Computed values

[DFT (PBEsol)] GaSc4N5 (#71) (remark: without LO-TO splitting): top zone-centre optical mode = 658 cm-1
[DFT (PBEsol)] Zr2Al2O7 (#12), under 4 GPa: m_e* = 1.11 m₀
[rev-vdW-DF2] tantalum nitride (TaN) (#194) (remark: without LO-TO splitting): top zone-centre optical mode = 666 cm-1
[HSE06@PBE] BiSbTe3, nanosheet: calculated electronic band gap = 1.13 eV
[DFT (PBEsol)] AlGaIn2O6 (#8), [010] axis strained uniaxially by -1%: V/N = 11.6 Å³ per atom
[DFT (PBEsol)] PtHfSi (#62), [001] axis strained uniaxially by -3%: E(ε) − E(0) = 14.64 meV per atom, uniaxial normal stress (compression negative) = -9.986 GPa
[DFT (r2SCAN)] Nb2ZrPb3O9 (#123), biaxial ε_∥ = -2%, (001) plane: electronic density of states near the Fermi level (within about 0.4 eV) = 0.278 states/eV per atom, mean in-plane normal stress in the tension-positive convention = -8.507 GPa
[PET-OMat-S (machine-learned potential)] CoPd3Si4 (Pm), at 8 GPa: V/N = 13.5 Å³ per atom
[DFT (r2SCAN)] TaNbP2 (Imm2): lowest optical phonon frequency at Γ (imaginary shown as negative) = 160.9 cm-1
[DFT (r2SCAN)] oldhamite (calcium sulfide), under 2 GPa: a = 5.646 Å, density = 2.662 g/cm³, mean NN distance = 2.823 Å, shortest center-to-vertex distance in the S coordination polyhedron = 2.823 Å, longest S–neighbour distance in the first coordination sphere = 2.823 Å, volume change = -3.007 % [measured: CaS (Fm-3m) at ambient pressure: a = 5.689 Å (powder, X-ray diffraction); CaS (rock salt, Fm-3m) at ambient pressure: density = 2.602 g/cm³ (298 K, X-ray density)]
[DFT (PBE)] Al4SbPAs2 (Pm): lowest optical phonon frequency at Γ (imaginary shown as negative) = 59.68 cm-1
[DFT-LDA] CdCl2-type NiI2 (R-3m) (remark: not the ground state): V/N = 27.4 Å³ per atom
[DFT (PBEsol)] NbSiC2 (#156), ordered, space group P3m1, 38% unlike pairs: density = 4.956 g/cm³, mean NN distance = 1.958 Å, a = 3.199 Å, c lattice constant = 21.94 Å
[MS2] AuAg2In2 (Aea2) (remark: doubtful): electronic density of states near the Fermi level (within about 0.2 eV) = 0.375 states/eV per atom
[PET-MAD-S 1.6 (machine-learned potential)] TaLaSr2As4 (#12), [010] axis strained uniaxially by -0.5%: V/N = 26.3 Å³ per atom
[DFT (PBEsol)] InGa2Sb3 (Cm), Cm order with 44% unlike pairs: E_form = -0.09 eV atom⁻¹
[DFT (r2SCAN)] α-titanium: V/N = 17.3 Å³ per atom [measured: volume = 17.66 Å³/atom (diffraction)]
[DFT (PBEsol)] tin (Sn) (#194): density = 5.692 g/cm³, mean NN distance = 2.818 Å, a = 4.609 Å, c lattice constant = 15.06 Å, ⟨d_NN⟩ (Sn site, 4-fold coordination) = 2.823 Å [measured: Sn (I41/amd): density = 7.287 g/cm³ (near STP)]
[PET-MAD-S 1.6 (machine-learned potential)] NbTaN2 (#187), biaxial ε_∥ = +1%, (11-20) plane: lowest optical phonon frequency at Γ (imaginary shown as negative) = 147.6 cm-1
[DFT (PBEsol)] Mn3Ge (#221), at the lattice parameters of Ni3Ge: lowest optical phonon frequency at Γ (imaginary shown as negative) = 201.9 cm-1
[DFT (PBE)] BaSrGa8 (C2/m), -1% uniaxial strain along [100]: V/N = 22.6 Å³ per atom
[DFT (PBEsol)] Ga4Al (#125): density = 5.559 g/cm³, a = 5.598 Å, c lattice constant = 5.832 Å, ⟨d_NN⟩ (Al site, 8-fold coordination) = 2.687 Å
[DFT (PBE)] La3AlO6 (R-3): density = 5.764 g/cm³, mean NN distance = 2.121 Å, a = 9.866 Å, c lattice constant = 11.07 Å, ⟨d_NN⟩ (Al site, 6-fold coordination) = 2.014 Å
[WC] rocksalt mercury telluride (#225): electronic density of states near the Fermi level (within about 0.2 eV) = 0.564 states/eV per atom, average electron speed at the Fermi level = 8.458 10⁵ m/s
[hybrid DFT (HSE06)] indium nitride (InN), [0001] axis strained uniaxially by -1.5% (remark: doubtful: the step to a band edge, which was taken from another method's bands, may not hold here): calculated direct gap E_g,dir = 0.430 eV [measured: unstrained InN (P63mc): band gap = 0.67 eV]
[DFT (r2SCAN)] VZrHfN3 (#156), [11-20], [0001] shear strain component = +4.5% (remark: doubtful): mean NN distance = 2.142 Å, shortest center-to-vertex distance in the Zr coordination polyhedron = 2.194 Å, longest Zr–neighbour distance in the first coordination sphere = 2.351 Å
[MS2] potassium hexachloroniobate(V) (KNbCl6) (#4) (remark: doubtful: it includes the strain energy of another functional's geometry): E_form = -1.59 eV atom⁻¹
[MACE-MPA-0 (machine-learned potential)] Cd3Hg2Te5 (R3m), -2% biaxial strain in the (100) plane: V/N = 36.0 Å³ per atom
[GFN1-xTB (tight binding)] titanium nitride (TiN), biaxial ε_∥ = +2.4%, (001) plane: V/N = 9.4 Å³ per atom [measured: unstrained TiN (Fm-3m): volume = 9.51 Å³/atom (diffraction)]
[SevenNet-0 (machine-learned potential)] YZnGaO4 (R3m), -0.8% biaxial strain in the (10-10) plane: E(ε) − E(0) = 0.992 meV per atom, mean in-plane normal stress in the tension-positive convention = -1.562 GPa
[DFT (PBE)] tungsten ditelluride (WTe2) (#205): V/N = 25.4 Å³ per atom
[SCAN] Sn2Co3Mn3 (#99), [100] axis strained uniaxially by +2.25% (remark: not the ground state): net spin moment = 1.61 Bohr magnetons per atom